DFT results

ScBiTe3 (R3m) by HSE06 hybrid DFT -> theoretical band-gap energy 0.98 eV
BiAg2KS3 (P-1) by r2SCAN+rVV10 -> theoretical E_g (direct) 1.64 eV
HoAgSeS (P3m1) by HSE06 hybrid DFT (remark: 4f levels left out) -> theoretical band-gap energy 2.79 eV
NbHf4N5 (P63/mmc) by r2SCAN meta-GGA -> volume per atom 11.5 Å3/atom
Ag2MgGeTe4 (I-4) by r2SCAN meta-GGA -> volume per atom 31.9 Å3/atom
spinel Al2CdSe4 by r2SCAN meta-GGA -> crystallographic density D_x 4.99 g/cm3, energy relative to competing phases 58 meV/atom, cohesive energy 3.54 eV/atom [measured: density = 5.13 g/cm³ (spinel, metastable high-pressure phase, X-ray density)]
BaSrAs3 (Pnna) by r2SCAN+rVV10 -> shear modulus 21 GPa, elastic modulus (E) 55 GPa
HgZnSn2Sb4 (I-4) by RPBE (remark: relaxed again to a volume 10% larger than its try's) -> CO adsorption energy (RPBE) -0.07 eV
Sn2Li2S3 (C2/c) by r2SCAN+rVV10 -> net magnetization 0.00 Bohr magnetons per atom
AsTeSe (C2/m), (20-1) surface by RPBE -> ΔE_O (RPBE) 1.63 eV, CO adsorption energy (RPBE) -0.02 eV, RPBE adsorption energy of O relative to that of CO 1.64 eV
BiY3O6 (R-3) by G0W0 from r2SCAN (with r2SCAN's spin-orbit coupling added) -> theoretical minimum direct band gap (G0W0+SOC) 3.98 eV, theoretical G0W0+SOC direct–fundamental gap difference 0.00 eV
SnZnTl2Te4 (I-42m) by HSE06 hybrid DFT -> theoretical E_g (direct) 0.85 eV, theoretical band gap with SOC 0.68 eV
ZnCa2AsN (P4/mmm) by r2SCAN meta-GGA -> shear modulus 57 GPa, elastic modulus (E) 137 GPa
MgCd3Te4 (P-43m), Ag on Mg's site by the study of a defect (r2SCAN+rVV10, against HSE06's band edges, with one trapped carrier's self-interaction removed) -> defect formation energy at mid-gap under the most favorable growth conditions 0.30 eV
YNaSi4 (I-4m2) by r2SCAN meta-GGA -> bulk modulus B_0 74 GPa
BeK6O4 (P63mc) by r2SCAN+rVV10 -> formation energy -1.52 eV/atom
Mg3Si4O12 (Cc) by HSE06 hybrid DFT -> theoretical E_g (direct) 5.52 eV
SrZrB2O6 (R-3) by r2SCAN+rVV10 (remark: with most of the surface rearranged) -> particle elongation (Gibbs–Wulff construction) 1, dominant facet family's share of the equilibrium crystal shape (ECS) area 66 %, weighted surface energy of the Wulff shape 0.92 J/m², ΔE_f (5 nm particle) -3.118 eV/atom, equilibrium crystal shape (ECS) sphericity Ψ 0.90
TiAg2Tl2S4 (P42/mcm) by r2SCAN+rVV10 -> net magnetization 0.00 Bohr magnetons per atom
MnGeN2 (Pna21) by HSE06 hybrid DFT -> theoretical band-gap energy 2.81 eV [measured: band gap = 2.5 eV (powder, diffuse reflectance)]
chalcopyrite GaLiSe2 by a fit to the RPA's screening (on r2SCAN's bands) -> screening parameter μ 1.17 Å⁻¹
Zn15OsO16 (P1) by HSE06 hybrid DFT -> theoretical band-gap energy 1.63 eV
Cd3MgSe4 (Pmn21) by r2SCAN+rVV10 -> net magnetization 0.00 Bohr magnetons per atom
CaK2H4 (I4/mmm) by PBEsol ΔSCF, scaled to measurement -> estimated position of the lowest-energy 4f–5d absorption of trivalent cerium 1.85 eV
HgMg4S5 (Cmc21), (100) surface plane by DD-RSH-CAM, as a correction to r2SCAN -> IP (DD-RSH-CAM, most stable surface) 7.53 eV, electron affinity χ calculated with DD-RSH-CAM 3.30 eV
Ho3Cu7Si4 (C2/m), (001) surface by r2SCAN meta-GGA -> γ_surf 1.39 J/m²
dolomite-type SrSnB2O6 by r2SCAN meta-GGA -> net magnetization 0.00 Bohr magnetons per atom
HfSrGeO5 (C2/c), F_O by the study of a defect in HSE06 (with r2SCAN's lattice and size correction) -> defect acceptor ionization energy E_A − E_V calculated with HSE06 3.96 eV, deepest defect level from the nearest band edge (HSE06) 1.54 eV, HSE06 donor transition level of the dopant below the conduction-band minimum 1.54 eV
cubic TaKO3 by r2SCAN meta-GGA -> bulk modulus B_0 209 GPa [measured: bulk modulus = 230 GPa]
NiZr3Ge3 (C2/m) by r2SCAN meta-GGA -> bulk modulus B_0 145 GPa
Ti5Cu3 (P4/mmm) by r2SCAN+rVV10 -> bulk modulus B_0 138 GPa
Mn15Sr8NaSb16 (Cm) by r2SCAN+rVV10 (remark: the magnetic order is undecided) -> maximum local moment m_max 4.31 μB, saturation magnetic polarisation J_s 0.05 T, abs(P(E_F)) 3 %, energy change from FM to the most stable non-FM ordering -191 meV per magnetic atom